full-Heusler VMn₂Si / MACE-MPA-0 (machine-learned potential) / modulus of rigidity (Hill average): 104.7 GPa / VRH Young's modulus: 273.0 GPa / elastic constant C11: 361.3 GPa / elastic constant C12: 166.4 GPa / elastic constant C44: 109.9 GPa / VRH Poisson's ratio: 0.303
Cs2Te (P63/mmc) / DFT-PBEsol / modulus of rigidity (Hill average): 6.63 GPa / VRH Young's modulus: 17.14 GPa / elastic constant C11: 27.56 GPa / elastic constant C12: 18.23 GPa / elastic constant C13: 4.26 GPa
Na₂TiWO₆ (P4/mmm, no. 123) / PET-MAD-S 1.6 (machine-learned potential) / modulus of rigidity (Hill average): 101.6 GPa / VRH Young's modulus: 255.3 GPa / elastic constant C11: 403.5 GPa / elastic constant C12: 76.23 GPa / elastic constant C13: 68.62 GPa / elastic constant C33: 342.4 GPa
Co (Im3̄m, no. 229) / MEAM (force field) (remark: doubtful: the cell is unstable against strain in DFT) / modulus of rigidity (Hill average): 79.22 GPa / VRH Young's modulus: 209.6 GPa [experimental value: Co (P63/mmc): shear modulus = 75 GPa; Co (hcp, P63/mmc): Young's modulus = 207 GPa]
In3Ga2N3As2 (Imm2) / PET-OMat-S (machine-learned potential) / modulus of rigidity (Hill average): 31.40 GPa / VRH Young's modulus: 84.21 GPa
PtAg₂Cu₃ (Cm, no. 8) / PET-OMAD-S (machine-learned potential) / modulus of rigidity (Hill average): 48.95 GPa / VRH Young's modulus: 132.8 GPa
Ta₂NbCN₂ (Pm, no. 6) / MACE-MPA-0 (machine-learned potential) / modulus of rigidity (Hill average): 83.10 GPa / VRH Young's modulus: 226.2 GPa
1T-HfS2 (P-3m1) / DFT (LDA) / modulus of rigidity (Hill average): 32.07 GPa / VRH Young's modulus: 77.32 GPa / elastic constant C11: 155.9 GPa / elastic constant C12: 29.24 GPa / elastic constant C13: 8.98 GPa
Ba₂ZrSnO₆ (P4/mmm, no. 123) / rigid-ion Morse (force field) / modulus of rigidity (Hill average): 97.84 GPa / VRH Young's modulus: 245.4 GPa / elastic constant C11: 293.1 GPa / elastic constant C12: 112.7 GPa / elastic constant C13: 89.98 GPa / elastic constant C33: 324.5 GPa
ordered Hg₀.₂₅Mg₀.₇₅S₀.₇₅Se₀.₂₅ (P3m1, no. 156) / PET-OMat-S+D3(BJ) (machine-learned potential) / modulus of rigidity (Hill average): 15.91 GPa / VRH Young's modulus: 43.53 GPa / elastic constant C11: 77.19 GPa / elastic constant C12: 47.65 GPa / elastic constant C13: 39.81 GPa / elastic constant C33: 86.99 GPa
cubic BaTiO₃ (Pm3̄m, no. 221) / DFT-PBE / modulus of rigidity (Hill average): 106.4 GPa / VRH Young's modulus: 261.8 GPa / elastic constant C11: 279.6 GPa / elastic constant C12: 102.8 GPa / elastic constant C44: 120.4 GPa [experimental value: Young's modulus = 120 GPa (cubic, ceramic, above Tc), C11 = 214 GPa (cubic), C12 = 140 GPa (cubic), C44 = 119 GPa (cubic); BaTiO3 (tetragonal, P4mm): shear modulus = 67 GPa (polycrystal, 293 K)]
In₂Ga₃AlSb₆ (P3m1, no. 156) / PET-MAD-S 1.6 (machine-learned potential) / modulus of rigidity (Hill average): 24.56 GPa / VRH Young's modulus: 62.50 GPa / elastic constant C11: 81.83 GPa / elastic constant C12: 28.51 GPa / elastic constant C13: 24.84 GPa / elastic constant C33: 92.06 GPa
ordered Cd₀.₂₅Zn₀.₇₅Te (P4̄3m, no. 215) / PET-MAD-S 1.6 (machine-learned potential) / modulus of rigidity (Hill average): 20.14 GPa / VRH Young's modulus: 52.48 GPa / elastic constant C11: 61.46 GPa / elastic constant C12: 35.85 GPa / elastic constant C44: 27.29 GPa
face-centered cubic Ni / PET-OMat-S (machine-learned potential) / modulus of rigidity (Hill average): 93.11 GPa / VRH Young's modulus: 242.9 GPa / elastic constant C11: 283.6 GPa / elastic constant C12: 168.2 GPa / elastic constant C44: 128.4 GPa [experimental value: shear modulus = 77 GPa (approximate), Young's modulus = 214 GPa (cold drawn), C11 = 250 GPa (298 K), C12 = 150 GPa (10 MHz pulse-echo), C44 = 125 GPa (single crystal, 300 K)]
CaMn₃Te₄ (P3̄m1, no. 164) / PET-OMat-S (machine-learned potential) (remark: not the ground state) / modulus of rigidity (Hill average): 20.51 GPa / VRH Young's modulus: 51.99 GPa / elastic constant C11: 69.19 GPa / elastic constant C12: 28.06 GPa / elastic constant C13: 22.98 GPa / elastic constant C33: 53.03 GPa
Ba₄HfSnNb₂O₁₂ (P4/mmm, no. 123) / MACE-MPA-0 (machine-learned potential) / modulus of rigidity (Hill average): 77.93 GPa / VRH Young's modulus: 197.1 GPa